First-principles data

r2SCAN meta-GGA gives Bi substituting for Si in orthorhombic ZnSiN2 (Pna21) (1 in 8) a total spin magnetic moment of the cell of 1 μ_B and a maximum spin magnetic moment on a single atom of 0.206 μ_B.
DFT (PBE) gives a neutral Cs monovacancy in Cs2CdHgF6 (Fm-3m, cubic) (30-site supercell) a mean outward displacement of first-shell atoms from the defect site of 0.080 Å and a maximum host-atom displacement of 0.122 Å.
PET-OMat-S+D3(BJ) (machine-learned potential) gives B incorporated on the Si sublattice in rutile-type SiO2 (site fraction 1/8) an energy of substitution of 5.2 eV.
DFT-LDA predicts that the (11-20) surface plane of InAl2P2As (P3m1, trigonal) (thickness t = 4.0 Å) has an electron affinity (EA) of 3.8 eV.
MACE-MPA-0 (machine-learned potential) gives a neutral Sb interstitial in hexagonal Li3Sb (24-atom host supercell, Sb-rich regime) an E_f of 0.5 eV.
SevenNet-l3i5 (machine-learned potential) predicts that a neutral Y-on-Sc antisite (site 1 of 3) in YSc2N3 (P2/m) (24-atom cell, from the pure elements) has an E_f of 0.4 eV.
DFT (PBE) predicts that LaAgW2O8 (C2/m, monoclinic) (remark: doubtful: it includes the strain energy of another functional's geometry) has a ΔH_f of -2.2 eV atom⁻¹.
In the lab, NaSrAs (P-62m) shows a = 7.829, c = 4.585 Å (diffraction). DFT (PBEsol) predicts that NaSrAs (P-62m, hexagonal) has an a of 7.777 Å and a lattice parameter c of 4.556 Å.
DFT (PBEsol) predicts that the (010) surface plane of La2GaAl2As (Imm2, orthorhombic) (thickness t = 4.3 Å) has a workfunction of 3.2 eV.
DFT (PBE) gives P substituting for N in delta′-NbN (P63/mmc) (5.56% P) a density of electronic states g(E) within roughly 0.4 eV on either side of the Fermi level of 0.250 states/eV per atom.
MACE-MPA-0 (machine-learned potential) predicts that HfZrTi4N6 (Pm, monoclinic) has a polycrystalline transverse sound velocity of 4.367 km s⁻¹ and a Debye temperature from elastic constants of 661.3 K.
DFT (PBEsol) predicts that a neutral Y monovacancy in YSeH (P-6m2, hexagonal) (24 atoms per supercell, pure elements as reference) has an E_f of 9.1 eV.
Experiment gives bulk BP (F-43m) a band gap of 2.0 eV (298 K). HSE06 hybrid DFT gives a 2D form of BP (P63/mmc, hexagonal) (1 layer thick) a calculated E_gap of 1.4 eV.
DFT (PBE) gives Br incorporated on the Se sublattice in Cd2SSe (R-3m, rhombohedral) (14.3% Br doping) an a of 3.976 Å, a lattice parameter c of 19.53 Å, an average bond length at the dopant site (6 nearest neighbors) of 2.991 Å and a ΔV_atom/V_atom of 1.041 %.
DFT-LDA predicts that a sheet of MoVS4 (Pmma) (2 layers) has a workfunction of 6.1 eV.
SCAN predicts that the (100) surface plane of Cu3In2AlO6 (C2/m, monoclinic) (thickness t = 7.0 Å) (remark: doubtful: it includes the strain energy of another functional's geometry) has a surface energy per unit area of 2.0 J/m^2.